Formula, Symmetry, Case, Method, Remark, Result, experiment
Ta2WMo2C5, P3m1, -, PET-OMat-S (machine-learned potential), -, average volume per atom 10.9 Å^3/atom, -
monoclinic MnO6PdSr4, No. 12, -, DFT-PBEsol, -, magnetic moment per atom 0.31 μB per atom, -
cubic BaF2, -, started as C2/m, DFT-r2SCAN, -, average volume per atom 19.7 Å^3/atom, volume = 19.86 Å³/atom (diffraction)
orthorhombic ordered GaP0.5Sb0.5, No. 26, -, DFT-HSE06, -, enthalpy of formation -0.32 eV atom⁻¹, -
monoclinic Li2SbSe3TeY, No. 6, -, DFT-r2SCAN, -, average distance from Te to its 6 nearest neighbors 3.038 Å; average distance from Se to its 6 nearest neighbors 2.893 Å, -
rhombohedral Al5As3In2P4, No. 160, -, DFT-PBEsol, -, calculated band gap Eg 0.67 eV, -
tetragonal OSc3Si, No. 127, -, DFT-r2SCAN, -, volumetric mass density 3.708 g cm⁻³; average nearest-neighbor distance 2.306 Å; unit-cell edge length a 5.946 Å; c-axis length 4.534 Å; mean O-site bond distance (CN = 6) 2.200 Å, -
hexagonal CGaNbZr, No. 187, -, PBEsol+DMFT, -, largest local d moment surviving at long times in the paramagnet 0.060 Bohr magnetons; maximum equal-time d-shell moment 1.694 Bohr magnetons; quasiparticle mass renormalization 1.036, -
monoclinic AlB2InP4, No. 6, -, DFT (LDA), -, density of states N(E) averaged over approximately EF ± 0.2 eV 0.048 states/eV per atom, -
monoclinic NbSi6TaV, No. 3, -, r2SCAN+SOC, -, average volume per atom 13.9 Å^3/atom, -
TiNbSi2As2, P4mm, -, DFT-r2SCAN, -, enthalpy of formation -0.67 eV atom⁻¹, -
orthorhombic Ag3Al2Ca, No. 65, -, HSEsol+SOC, -, average volume per atom 19.2 Å^3/atom, -
orthorhombic GeLaNO2, No. 74, -, AM05, -, calculated band gap Eg 1.21 eV, -
cubic AlCo2Ta, No. 225, -0.75% uniaxial strain along [110], DFT-HSE06, -, magnetic moment per atom 0.50 μB per atom, unstrained AlCo2Ta (Fm-3m): saturation moment per atom = 0.375 μB
trigonal Ga3Ge2O14SbSr3, No. 150, "+3% biaxial strain in the (0001) plane, other dimensions held", DFT-r2SCAN, -, low-frequency dielectric constant 14.2, -
Nb3Rh, Pm-3n, -, DFT-r2SCAN, -, density of states N(E) averaged over approximately EF ± 0.2 eV 0.658 states/eV per atom, -
rhombohedral HfMoS4, No. 160, -, MS0, -, calculated band gap Eg 0.00 eV, -
tetragonal IrNb2Ta, No. 131, -, r2SCAN-L, -, calculated band gap Eg 0.00 eV, -
Sc2S, P4/nmm, -0.75% biaxial strain in the (100) plane, DFT-r2SCAN, -, lowest zone-centre optic mode frequency (negative when imaginary) 117.8 cm^-1, -
rhombohedral Cu2SbSn, No. 166, on the lattice of Au2SnSb, DFT-r2SCAN, -, lowest zone-centre optic mode frequency (negative when imaginary) 27.21 cm^-1, -
tetragonal BrClO2Sr2Zn, No. 107, -, r2SCAN+D3(BJ), -, lowest zone-centre optic mode frequency (negative when imaginary) 85.50 cm^-1; mean clamped-ion dielectric constant 3.659; n∞ (orientational average) 1.913; signed birefringence (nε − nω) 0.003, -
TiSi3O8, Cmmm, -, evGW0@r2SCAN, -, calculated band gap Eg 4.73 eV, -
rhombohedral ordered GaP0.8Sb0.2, No. 160, -, DFT-r2SCAN, -, calculated band gap Eg 0.24 eV, -
tetragonal Hf2Mo, No. 123, -, DFT-HSE06, -, density of states N(E) averaged over approximately EF ± 0.2 eV 1.149 states/eV per atom, -
cubic AlHfIrRu, No. 216, +1% uniaxial strain along [111], DFT (LDA), -, energy relative to the unstrained structure 1.332 meV atom⁻¹; uniaxial normal stress (compression negative) 3.098 GPa, -
Zr4TiAg, P4/mmm, -, WC, -, calculated band gap Eg 0.00 eV, -
monoclinic HfO6PtSr2, No. 12, -, GAM, doubtful, effective mass of electrons 0.49 m₀, -
tetragonal AgAuTi, No. 107, -, DFT-r2SCAN, -, enthalpy of formation -0.24 eV atom⁻¹, -
tetragonal Al4CO4, No. 82, -, HISS, -, calculated min. direct gap 5.822 eV; directionally averaged hole effective mass (harmonic mean) 4.957 m₀; shear modulus (VRH average) 72.67 GPa; Young's modulus (Voigt–Reuss–Hill average) 186.0 GPa; C11 203.0 GPa; C12 100.3 GPa, -
tetragonal AgAu2Ga, No. 139, on the lattice of Pt2AgGa, HSE03+SOC, -, calculated band gap Eg 0.00 eV, -
rhombohedral In2SSi, No. 166, -, DFT (LDA), doubtful: it includes the strain energy of another functional's geometry, enthalpy of formation -0.10 eV atom⁻¹, -
tetragonal AgAl3Y4, No. 139, -, PET-OMat-S (machine-learned potential), -, shear modulus (VRH average) 24.19 GPa; Young's modulus (Voigt–Reuss–Hill average) 64.37 GPa; C11 119.5 GPa; C12 9.46 GPa; C13 60.77 GPa; C33 68.41 GPa, -